- tetragonal SrO2(001) with a cubic PbTe(100) overlayer: r2SCAN+rVV10 with HSE06 band edges valence-band edge of the film above that of the substrate 1.65 eV, conduction-band edge of the film above that of the substrate -2.67 eV
- hexagonal ZnO(11-20) with an orthorhombic InGaN2(100) [wurtzite (11-20)] overlayer, coincidence cell 2: r2SCAN+rVV10 with HSE06 band edges valence-band edge of the film above that of the substrate 1.01 eV, conduction-band edge of the film above that of the substrate 0.0812 eV
- amorphous SiO2/HfO2 stack with an oxide layer whose cations are 75% gallium and 25% strontium: r²SCAN (remark: a learned potential made the glass) Vth change -0.348 V, change in thickness on adding the layer 2.16 angstrom, formation energy E_f per cation (crystalline oxide reference) -0.164 eV
- I4/mcm Co2B(101) on F-43m GaP(110): r2SCAN+rVV10 (remark: this method failed a lab check: work of separation) interfacial work of separation 2.35 J/m2
- cubic C(111)/tetragonal PdS(110) stack: r2SCAN+rVV10 minimum atom–atom distance between film and substrate 1.82 angstrom
- bcc Nb(111)/triclinic In4Sn3O12(001) stack: r2SCAN+rVV10 minimum atom–atom distance between film and substrate 2.01 angstrom, interface dipole potential step ΔV -0.786 eV
- Be1 Na1 Sb1 (space group P63/mmc): r²SCAN atomic volume 23 Å³ per atom; vs observed: volume 23.10 Å³/atom (diffraction)
- Si0.5Ge0.5–Si0.6875Ge0.3125 heterointerface, coherently strained to (001)-oriented Si0.5Ge0.5: HSE06 + SOC conduction-band edge of the second layer above that of the first layer -0.187 eV, valence-band edge of the first layer above that of the second layer 0.111 eV, computed band gap of the first layer 0.968 eV, computed band gap of the second layer 0.893 eV